{"compound": "InGaPAs", "space_group": "R3m, rhombohedral", "system": "ε_biax = +1% in the (0001) plane, all other strains zero", "method": "HSE", "calculated minimum direct energy gap [eV]": 0.643}
{"compound": "ErAs", "space_group": "Fm-3m", "method": "TPSS", "remark": "not the ground state", "atomic volume [A^3/atom]": 24.0, "experimental value": "volume 23.54 Å³/atom (diffraction)"}
{"compound": "LuYO₂F₂", "space_group": "R3m, rhombohedral", "method": "HSE", "calculated band gap Eg [eV]": 6.86}
{"compound": "Cr₂AlGaO₆", "space_group": "R3, rhombohedral", "method": "PET-OMat-S (machine-learned potential)", "remark": "not the ground state", "bulk elastic modulus [GPa]": 205}
{"compound": "Co₂FeAl", "space_group": "Cmcm, orthorhombic", "method": "DFT-LDA", "density of states within about 0.4 eV of the Fermi energy [states/eV per atom]": 0.466, "spin polarisation of the electronic states near the Fermi level [%]": -1.12, "largest local magnetic moment (spin contribution) [μ_B]": 2.865, "experimental value": "CoFe0.5Al0.5 (Pm-3m): ordered moment 2.68 μB (film, 10 nm, for Fe, 300 K, XMCD sum rules)"}
{"compound": "MgSiO3", "space_group": "Imm2", "system": "started as Cm", "method": "SevenNet-0 (machine-learned potential)", "total-energy difference E − E_Imm2 [meV per atom]": 0.00}
{"compound": "Sr2TiBiO6", "space_group": "P4/mmm", "method": "SevenNet-0 (machine-learned potential)", "elastic stiffness c44 [GPa]": 54.00}
{"compound": "Cd₇Sn", "space_group": "P4/mmm, tetragonal", "method": "r²SCAN", "density of states within about 0.2 eV of the Fermi energy [states/eV per atom]": 0.353}
{"compound": "In₂GaAlSb₄", "space_group": "R3m, rhombohedral", "method": "r²SCANh", "calculated band gap Eg [eV]": 0.30}
{"compound": "Y6InGaN8", "space_group": "C2/m", "method": "PET-OMAD-S (machine-learned potential)", "remark": "without LO-TO splitting", "highest optical phonon frequency at Γ [cm^-1]": 582}
{"compound": "Si₆CSn₅", "space_group": "Cm, monoclinic", "system": "+2.4% uniaxial strain parallel to [100]", "method": "GGA-PBE", "longest Sn bond length in the first coordination shell [angstrom]": 3.222, "average transverse strain [%]": -0.817}
{"compound": "ScNbO4", "space_group": "P-4m2", "system": "at 5 GPa", "method": "GGA-PBEsol", "relative volume change [%]": -2.507}
{"compound": "SnGe₉Si₆", "space_group": "P3m1, trigonal", "method": "GGA-PBE", "atomic volume [A^3/atom]": 23.1}
{"compound": "KBiZr2O6", "space_group": "C2/m", "method": "WC", "me* [m_e]": 1.30}
{"compound": "Pb₃Ge₅", "space_group": "Pm, monoclinic", "method": "rev-vdW-DF2", "remark": "doubtful: it includes the strain energy of another functional's geometry", "E_form [eV per atom]": 0.28}
{"compound": "CuZnPI", "space_group": "Pmm2, orthorhombic", "system": "pressure: 1 GPa", "method": "r²SCAN", "atomic volume [A^3/atom]": 23.0}